First-principles data

r²SCAN+rVV10 predicts that CoCl in F-43m has a mean atomic volume of 18.7 A^3/atom.
r2SCAN gives Sn2GaTlSe6 in P1 a mean atomic volume of 30.6 A^3/atom.
r2SCAN gives InPtSc in P-62m a mean atomic volume of 19.4 A^3/atom.
r2SCAN predicts that ordered TiNiGe0.5Si0.5 in Pmc21 has a mean atomic volume of 13.3 A^3/atom.
r2SCAN gives Co2PdInSe4 in P-42m a mean atomic volume of 23.1 A^3/atom.
PBE gives WNiN2 in P-6m2 a mean atomic volume of 11.2 A^3/atom.
r²SCAN+rVV10 predicts that Lu(OH)2Cl in P21/m has a mean atomic volume of 11.3 A^3/atom. In experiments on it, the volume is 11.46 Å³/atom (140 K, diffraction).
r²SCAN+rVV10 gives Y2BrCl2 in C2/m a mean atomic volume of 26.5 A^3/atom.
r²SCAN+rVV10 gives CrAgOF2 in I4/mcm a mean atomic volume of 11.4 A^3/atom.
r2SCAN predicts that BeNiThSi2 in I-4m2 has a mean atomic volume of 15.5 A^3/atom.
r2SCAN gives V2MnLuO6 in Pmc21 a mean atomic volume of 10.4 A^3/atom.
r2SCAN predicts that WRbO3 in Pm-3m has a mean atomic volume of 12.5 A^3/atom.